Simulation summary

DFT-PBE run on GaAl2N3 (space group Cm, #8), -2.4% [100] uniaxial strain finished: cell length a = 11.30 Å, cell parameter along the b axis = 3.174 Å, cell parameter along the c axis = 7.516 Å, mass per unit volume = 4.222 g cm⁻³, average nearest-neighbor distance = 1.904 Å, minimum first-shell coordination distance d_min of Al = 1.886 Å
DFT-PBE run on Li2Sr2Mg2O5 (space group P-3m1, #164) finished: cell length a = 3.343 Å, cell parameter along the c axis = 13.70 Å, mass per unit volume = 3.979 g cm⁻³, average nearest-neighbor distance = 2.227 Å
DFT-PBEsol run on Ag5InSnSb (space group Pmm2, #25), (001) biaxial strain, ε = -1.5% (remark: doubtful) finished: cell length a = 4.767 Å, cell parameter along the b axis = 6.088 Å, d_max from Sn to its first coordination shell = 3.207 Å
DFT-r2SCAN run on LiBiTi2O6 (space group R3, #146), (0001) biaxial strain, ε = +2% finished: cell length a = 5.491 Å, cell parameter along the c axis = 13.57 Å, mass per unit volume = 5.730 g cm⁻³, average nearest-neighbor distance = 1.932 Å, minimum first-shell coordination distance d_min of Bi = 2.294 Å, d_max from Bi to its first coordination shell = 2.468 Å
DFT-PBEsol run on SnSi2O6 (space group C2, #5), (001) biaxial strain, ε = -2.25% finished: cell length a = 8.993 Å, cell parameter along the b axis = 4.759 Å, cell parameter along the c axis = 5.739 Å, mass per unit volume = 3.663 g cm⁻³, average nearest-neighbor distance = 1.662 Å, minimum first-shell coordination distance d_min of Si = 1.623 Å
DFT-PBE run on beta-FeB, +1.5% [010] uniaxial strain finished: cell length a = 5.367 Å, cell parameter along the b axis = 2.990 Å, cell parameter along the c axis = 3.983 Å, mass per unit volume = 6.928 g cm⁻³, average nearest-neighbor distance = 1.966 Å, minimum first-shell coordination distance d_min of B = 1.807 Å [experiment: FeB (Pnma): a = 5.51, b = 2.95, c = 4.06 Å (powder, room-temperature XRD, on the paper's own axes); unstrained FeB (orthorhombic, Pnma): density = 6.73 g/cm³ (theoretical density)]
DFT-PBEsol run on tetragonal PbTiO3, (001) biaxial strain, ε = +1% finished: cell length a = 3.914 Å, cell parameter along the c axis = 4.090 Å, mass per unit volume = 8.031 g cm⁻³, average nearest-neighbor distance = 2.010 Å, minimum first-shell coordination distance d_min of Pb = 2.524 Å, d_max from Pb to its first coordination shell = 2.799 Å [experiment: unstrained PbTiO3 (perovskite, P4mm): density = 8.014 g/cm³ (from unit-cell volume); unstrained PbTiO3 (P4mm): a = 3.899, c = 4.15 Å (298 K, diffraction)]
DFT-PBEsol run on Co3NiGeSi3 (space group R3, #146), (0001) biaxial strain, ε = -2% finished: cell length a = 6.147 Å, cell parameter along the c axis = 7.891 Å, mass per unit volume = 7.569 g cm⁻³, average nearest-neighbor distance = 2.294 Å, minimum first-shell coordination distance d_min of Co = 2.275 Å, d_max from Co to its first coordination shell = 2.781 Å
DFT-PBEsol run on ordered In0.5Al0.5Sb (space group Pmn2_1, #31), (100) biaxial strain, ε = -0.75% finished: cell length a = 4.499 Å, cell parameter along the b axis = 7.674 Å, cell parameter along the c axis = 7.296 Å, mass per unit volume = 5.081 g cm⁻³, average nearest-neighbor distance = 2.690 Å, minimum first-shell coordination distance d_min of In = 2.788 Å
DFT-PBE run on wurtzite CuCl, (0001) biaxial strain, ε = +2% finished: cell length a = 3.907 Å, cell parameter along the c axis = 6.218 Å, mass per unit volume = 4.000 g cm⁻³, average nearest-neighbor distance = 2.372 Å, minimum first-shell coordination distance d_min of Cu = 2.372 Å, d_max from Cu to its first coordination shell = 2.373 Å [experiment: unstrained CuCl (nantokite, F-43m): density = 4.14 g/cm³ (measured specific gravity); unstrained CuCl (wurtzite, P63mc): a = 3.91, c = 6.42 Å (298 K)]
DFT-PBEsol run on 4H-ZnS (space group P63mc), +1.6% biaxial strain in the (0001) plane finished: cell length a = 3.847 Å, cell parameter along the c axis = 12.27 Å, mass per unit volume = 4.115 g cm⁻³, average nearest-neighbor distance = 2.328 Å, minimum first-shell coordination distance d_min of S = 2.325 Å, d_max from S to its first coordination shell = 2.342 Å [experiment: unstrained ZnS (4H, P63mc): a = 3.81, c = 12.45 Å; unstrained ZnS (wurtzite, P63mc): density = 4.102 g/cm³]
DFT-PBE run on Sm2Sc2Ni7Si2 (space group Pbam, #55) finished: cell length a = 6.689 Å, cell parameter along the b axis = 15.74 Å, cell parameter along the c axis = 3.822 Å
DFT-PBEsol run on ordered Ga0.75Al0.25Sb (space group P-4m2, #115) finished: cell length a = 4.340 Å, cell parameter along the c axis = 12.21 Å, mass per unit volume = 5.218 g cm⁻³, average nearest-neighbor distance = 2.652 Å
DFT-r2SCAN run on WNbCSi (space group R3m) finished: cell length a = 3.130 Å, cell parameter along the c axis = 19.30 Å, mass per unit volume = 9.642 g cm⁻³, average nearest-neighbor distance = 2.270 Å, minimum first-shell coordination distance d_min of Si = 2.674 Å, d_max from Si to its first coordination shell = 3.130 Å
DFT-PBE run on Pd finished: cell length a = 3.941 Å, mass per unit volume = 11.54 g cm⁻³, average nearest-neighbor distance = 2.787 Å [experiment: a = 3.89 Å (fcc, 298 K), density = 12 g/cm³ (cubic, 293 K)]
DFT-PBE run on NbSn2SSe5, sheet finished: cell length a = 3.726 Å, cell parameter along the b axis = 20.24 Å, average nearest-neighbor distance = 2.609 Å, vertical distance between the top and bottom atoms = 3.387 Å, minimum first-shell coordination distance d_min of S = 2.600 Å, d_max from S to its first coordination shell = 2.636 Å
DFT-PBEsol run on TaGe (space group F-43m, #216), at a pressure of 4 GPa finished: cell length a = 5.706 Å, mass per unit volume = 9.067 g cm⁻³, average nearest-neighbor distance = 2.471 Å, average nearest-neighbor distance at the 4-coordinate Ta site = 2.471 Å
DFT-PBEsol run on MgCdZn2O4 (space group Ima2) finished: cell length a = 6.618 Å, cell parameter along the b axis = 7.866 Å, cell parameter along the c axis = 8.278 Å, mass per unit volume = 5.110 g cm⁻³, average nearest-neighbor distance = 1.978 Å
rev-vdW-DF2 run on ordered W0.5Mo0.5Se0.5Te1.5 (space group P3m1, #156), (0001) biaxial strain, ε = +0.5% finished: cell length a = 3.494 Å, cell parameter along the c axis = 13.78 Å, mass per unit volume = 8.453 g cm⁻³, average nearest-neighbor distance = 2.678 Å, minimum first-shell coordination distance d_min of Se = 2.574 Å, d_max from Se to its first coordination shell = 2.574 Å
DFT-PBE run on ordered Ge1.5Si1.5N4 (space group R3, #146), -0.5% [0001] uniaxial strain finished: cell length a = 9.449 Å, cell parameter along the c axis = 5.766 Å, mass per unit volume = 4.628 g cm⁻³, average nearest-neighbor distance = 1.773 Å, minimum first-shell coordination distance d_min of Si = 1.739 Å, d_max from Si to its first coordination shell = 1.800 Å
DFT-PBEsol run on InAl2N3 (space group Cc, #9) finished: cell length a = 9.738 Å, cell parameter along the b axis = 5.639 Å, cell parameter along the c axis = 6.108 Å, mass per unit volume = 4.894 g cm⁻³, average nearest-neighbor distance = 1.928 Å, β (conventional cell) = 121.5 deg
DFT-PBE run on WMoO5 (space group I4mm, #107) finished: cell length a = 5.254 Å, cell parameter along the c axis = 9.070 Å, mass per unit volume = 4.772 g cm⁻³, average nearest-neighbor distance = 1.876 Å
DFT-r2SCAN run on TaRuIrCo (space group Pmmm, #47) finished: cell length a = 3.768 Å, cell parameter along the b axis = 3.803 Å, cell parameter along the c axis = 3.854 Å, mass per unit volume = 16.03 g cm⁻³, average nearest-neighbor distance = 2.677 Å, minimum first-shell coordination distance d_min of Ru = 2.677 Å
DFT-PBE run on SnBiSbTe4, freestanding sheet finished: cell length a = 4.412 Å, average nearest-neighbor distance = 3.106 Å, vertical distance between the top and bottom atoms = 11.23 Å, minimum first-shell coordination distance d_min of Sb = 3.029 Å, d_max from Sb to its first coordination shell = 3.222 Å
DFT-PBEsol run on ordered SrHf0.5Ti0.5O3 (space group I4/m, #87) finished: cell length a = 5.600 Å, cell parameter along the c axis = 8.042 Å, mass per unit volume = 6.551 g cm⁻³, average nearest-neighbor distance = 2.098 Å
DFT-PBEsol run on Be3ZnO3Se (space group Pm, #6), -0.75% [100] uniaxial strain finished: cell length a = 5.117 Å, cell parameter along the b axis = 3.134 Å, cell parameter along the c axis = 5.413 Å, mass per unit volume = 4.211 g cm⁻³, average nearest-neighbor distance = 1.729 Å, minimum first-shell coordination distance d_min of Se = 2.166 Å
DFT-PBE run on CeAu4Si2 (space group Cmmm, #65) finished: cell length a = 4.379 Å, cell parameter along the b axis = 13.97 Å, cell parameter along the c axis = 4.369 Å, mass per unit volume = 12.23 g cm⁻³, average nearest-neighbor distance = 2.579 Å, minimum first-shell coordination distance d_min of Si = 2.346 Å
DFT-PBEsol run on Ni3CuAl4 (space group R-3m) finished: cell length a = 4.077 Å, cell parameter along the c axis = 19.99 Å, mass per unit volume = 6.019 g cm⁻³, average nearest-neighbor distance = 2.471 Å, minimum first-shell coordination distance d_min of Cu = 2.509 Å, d_max from Cu to its first coordination shell = 2.535 Å
DFT-PBEsol run on Co5Pd3 (space group Pm, #6), (100) biaxial strain, ε = -0.5% finished: cell length a = 4.522 Å, cell parameter along the b axis = 2.588 Å, cell parameter along the c axis = 8.259 Å, mass per unit volume = 10.55 g cm⁻³, average nearest-neighbor distance = 2.458 Å, minimum first-shell coordination distance d_min of Pd = 2.516 Å
rev-vdW-DF2 run on Ge2Au2Te5 (space group P-3m1, #164), -2.4% [1-100] uniaxial strain finished: cell length a = 4.126 Å, cell parameter along the c axis = 15.36 Å, mass per unit volume = 8.503 g cm⁻³, average nearest-neighbor distance = 2.877 Å, minimum first-shell coordination distance d_min of Te = 2.821 Å, d_max from Te to its first coordination shell = 3.198 Å
PBE+U run on KCr11O17 (space group R3m, #160) finished: cell length a = 5.960 Å, cell parameter along the c axis = 36.53 Å
DFT-PBE run on MgMn6P4 (space group Amm2, #38) finished: cell length a = 3.316 Å, cell parameter along the b axis = 6.848 Å, cell parameter along the c axis = 11.91 Å